Simulation summary

At the DFT-PBEsol level, MgAuGa (I-4m2) shows an average volume per atom of 21 Å³/atom. When MgAuGa (P-62m) is measured, the volume is 17.62 Å³/atom (296 K, diffraction).